{"formula": "Al4 C4 Si1", "sg": "Pnma", "xc": "HSE06", "calculated direct gap Eg^dir [eV]": 2.07, "expt.": "Al4 C4 Si1 (hexagonal wurtzite-type Al4 C4 Si1, P63mc): smallest direct gap = 3.2 eV (phase modulated spectroscopic ellipsometry)"}
{"formula": "La3Pt8Ga3", "sg": "C2/m", "xc": "r²SCAN+rVV10", "total magnetic moment per atom [μB/atom]": 0.00}
{"formula": "eta-Mn3N2", "sg": "I4/mmm", "case": "(001) surface", "xc": "RPBE", "H adsorption energy (RPBE) [eV]": 0.47}
{"formula": "Zr6Ni2N", "sg": "C2/m", "xc": "r2SCAN", "elastic shear modulus [GPa]": 54, "tensile modulus [GPa]": 142}
{"formula": "zinc-blende GaP", "sg": "F-43m", "case": "start: r²SCAN", "xc": "GW (G0W0@r²SCAN)", "calculated E_gap [eV]": 2.38, "expt.": "band gap = 2.3 eV (zinc-blende, indirect)"}
{"formula": "Ni6 Y3 Zn5", "sg": "Immm", "case": "V_Ni⁰ defect", "xc": "r2SCAN", "vacancy-induced change in total magnetic moment [μB]": 0.00}
{"formula": "beta-GeS2", "sg": "P21/c", "case": "Mo on Ge's site", "xc": "the study of a defect in HSE06 (with r²SCAN+rVV10's lattice and size correction)", "HSE06 donor charge transition level below the conduction band minimum [eV]": 2.54, "HSE06 defect acceptor level above the VBM [eV]": 3.03, "HSE06 depth of the defect's deepest level from the nearer band edge [eV]": 1.01}
{"formula": "Au2 Gd3 In3 (11-20)", "sg": "P-62m", "xc": "r²SCAN+rVV10", "γ_surf [J/m2]": 1.26}
{"formula": "baddeleyite-type NbON", "sg": "P21/c", "xc": "HSE06", "calculated E_gap [eV]": 2.74, "expt.": "NbON (P21/c): band gap = 2.1 eV (film)"}
{"formula": "Hg1 Na2 Si1 Te4", "sg": "I-42m", "xc": "r²SCAN+rVV10", "V/N [Å3/atom]": 29.2}
{"formula": "hexagonal BN", "case": "Si_N defect", "xc": "r²SCAN+rVV10, against HSE06's band edges", "acceptor level above the VBM [eV]": 3.02, "ionization energy of the deepest defect level, measured from the nearer band edge [eV]": 2.50, "defect-related photoluminescence (PL) peak energy [eV]": 1.94, "classical carrier capture barrier ΔEb [eV]": 1.67}
{"formula": "MgNi2-type ZrFe2", "xc": "r2SCAN", "formation energy from the elements [eV per atom]": -0.20, "expt.": "ZrFe2 (Fd-3m): formation enthalpy = -75 kJ/mol (give or take 0.021, at 298 K, from a review of thermodynamic studies)"}
{"formula": "Nd1 O1 Sb1 Zn1", "sg": "P4/nmm", "case": "start: r²SCAN", "xc": "GW (G0W0@r²SCAN)", "remark": "4f levels left out", "calculated E_gap [eV]": 0.91}
{"formula": "Ag1 Ba1 La1 Se3", "sg": "Cmcm", "xc": "r²SCAN+rVV10", "ρ [g cm⁻³]": 6.01, "energy relative to competing phases [meV per atom]": -30, "cohesive energy per atom [eV per atom]": 4.82}
{"formula": "Hf1 Na3 Nb1 O12 Si3 (1 0 0)", "sg": "Cc", "xc": "r²SCAN+rVV10", "γ_surf [J/m2]": 1.16}
{"formula": "Bi1 Ca1 O6 Sm1 Sr1", "sg": "P-1", "case": "U: 5, valence: 3", "xc": "r²SCAN+U, with Sm³⁺ and U = 5 eV", "r2SCAN+U energy of the highest occupied 4f state [eV]": -2.4, "lowest-lying empty 4f level position calculated with r2SCAN + Hubbard U [eV]": 3.7}
{"formula": "inverse spinel NiAl2O4 (1 0 3)", "sg": "Imma", "xc": "r2SCAN", "γ_surf [J/m2]": 1.95}
{"formula": "Pb15NbTe24", "sg": "P1", "xc": "r²SCAN+rVV10", "formation energy from the elements [eV per atom]": -0.29}
{"formula": "Ca3Mg2Au2P4", "sg": "P-3m1", "xc": "HSE06", "calculated direct gap Eg^dir [eV]": 0.15, "bandgap calculated with spin–orbit coupling (SOC) [eV]": 0.16, "ρ [g cm⁻³]": 4.89, "energy relative to competing phases [meV per atom]": 2}
{"formula": "Al2S3", "sg": "R-3c", "xc": "r2SCAN", "ionisation energy of a hydrogen-like donor [meV]": 38.3, "hydrogenic donor radius [Å]": 13.2, "static dielectric constant for point-charge screening": 14.2}
{"formula": "H1 Ru4 Sb8 Zr20", "sg": "P1", "case": "no spin", "xc": "r2SCAN", "V/N [Å3/atom]": 21.0}
{"formula": "Ba2 Si1", "sg": "Pnma", "xc": "r²SCAN+rVV10", "total magnetic moment per atom [μB/atom]": 0.00}
{"formula": "In1 Tb5 Zn4", "sg": "P4/mmm", "xc": "r2SCAN", "V/N [Å3/atom]": 23.4}
{"formula": "Cu3SiSe4", "sg": "I-42m", "xc": "r²SCAN+rVV10", "formation energy from the elements [eV per atom]": -0.35}